Computed values

Crystal & Symmetry & Case & Functional & Volume per atom [Å³/atom] & lab value \\
\hline
Cd3MnO4 & Pm-3m & -1.5% uniaxial strain along [001] & PET-OMat-S (machine-learned potential) & 13.1 & - \\
Al2PAs & P3m1 & - & PET-MAD-S 1.6+D3(BJ) (machine-learned potential) & 21.4 & - \\
YInN2 & P4/mmm & - & MACE-MPA-0 (machine-learned potential) & 14.0 & - \\
lanthanum tantalate (LaTaO4) & Cmmm & - & r²SCAN & 14.8 & LaTaO4 (Cmc21): volume 13.70 Å³/atom (diffraction) \\